Simulation summary

Q: What does r²SCAN give for FeCoRh (I4mm)?
A: The volume is 12.5 Å³ per atom.

Task: estimate the r²SCAN result for NaCd₂PuO₆ (R3).
Answer: volume 13.8 Å³ per atom

Task: estimate the r²SCAN+U+rVV10 result for K₃TlMn₂Br₈ (P3̄m1).
Answer: volume 36.9 Å³ per atom

Task: estimate the r²SCAN+rVV10 result for CsRbSiOSeS (C2/m).
Answer: volume 29.9 Å³ per atom

Task: estimate the r²SCAN result for Y2Rh6C (Fm-3m).
Answer: volume 15.0 Å³ per atom

Q: What does r²SCAN+rVV10 give for CsPaCl6 (F-43m)?
A: The volume is 35.3 Å³ per atom.

Q: What does r²SCAN give for Rb₄KCd₃F₁₂ (Im3̄m)?
A: The volume is 18.1 Å³ per atom.

Task: estimate the r²SCAN result for HoAsSe (Pnma).
Answer: volume 22.0 Å³ per atom

Q: What does r²SCAN give for LaBePuN₃ (P1̄)?
A: The volume is 14.6 Å³ per atom.

Q: What does r²SCAN+rVV10 give for Cs₂HBr (R3m)?
A: The volume is 38.4 Å³ per atom.

Task: estimate the r²SCAN result for Mg₃Ag₂Al₇ (R3̄m).
Answer: volume 18.3 Å³ per atom

Task: estimate the r²SCAN result for YScO2S (P21/m).
Answer: volume 16.6 Å³ per atom

Q: What does r²SCAN+U give for Fr₄PuO₅ (I4)?
A: The volume is 25.9 Å³ per atom.

Q: What does r²SCAN give for CeAl4C4 (I4/m)?
A: The volume is 12.3 Å³ per atom.

Task: estimate the r²SCAN result for Ca2HfZrO6 (P21/c).
Answer: volume 12.8 Å³ per atom

Q: What does r²SCAN+rVV10 give for ordered Tl₂Ge₀.₅Si₀.₅Se₃ (P1)?
A: The volume is 28.8 Å³ per atom.

Task: estimate the r²SCAN result for SrRh₂GaGe (P4/nmm).
Answer: volume 18.7 Å³ per atom

Q: What does r²SCAN+rVV10 give for Na₂HfBr₆ (P3̄1m)?
A: The volume is 30.2 Å³ per atom.

Task: estimate the r²SCAN+U result for PbLaFe₂O₆ (Imm2).
Answer: volume 11.9 Å³ per atom

Q: What does r²SCAN give for SrPd₅P₂ (Immm)?
A: The volume is 17.1 Å³ per atom.

In the lab, C4H5NO3 (P212121) shows a volume of 9.60 Å³/atom (295 K, diffraction).
Q: What does r²SCAN+rVV10 give for C4H5NO3 (P212121)?
A: The volume is 8.8 Å³ per atom.

Q: What does r²SCAN give for Mg₅PdAu₂Sn₂ (P4/mbm)?
A: The volume is 20.3 Å³ per atom.

Task: estimate the r²SCAN+rVV10 result for LiAuI₃ (P1̄).
Answer: volume 33.4 Å³ per atom

Q: What does r²SCAN give for Ag₄O₃ (C2/c)?
A: The volume is 16.1 Å³ per atom.

Task: estimate the r²SCAN result for MnCo₅ (Cmmm).
Answer: volume 11.3 Å³ per atom

In the lab, ScGa2 (Imma) shows a volume of 18.06 Å³/atom (diffraction).
Task: estimate the r²SCAN result for ScGa2 (Imma).
Answer: volume 17.7 Å³ per atom

Task: estimate the r²SCAN result for CsNiPu₂S₄ (Cmcm).
Answer: volume 25.0 Å³ per atom

Task: estimate the r²SCAN result for HfZr₅C₅ (C2/m).
Answer: volume 14.2 Å³ per atom

Q: What does r²SCAN+U give for SrMnO(BO₃) (Pnma)?
A: The volume is 11.8 Å³ per atom.

Q: What does r²SCAN give for MgGa₂Al (Pnma)?
A: The volume is 18.0 Å³ per atom.

Q: What does r²SCAN give for EuNiGe (P2₁/c)?
A: The volume is 20.3 Å³ per atom.

Q: What does r²SCAN+rVV10 give for MgGa₂H₂F₆ (P3̄m1)?
A: The volume is 14.1 Å³ per atom.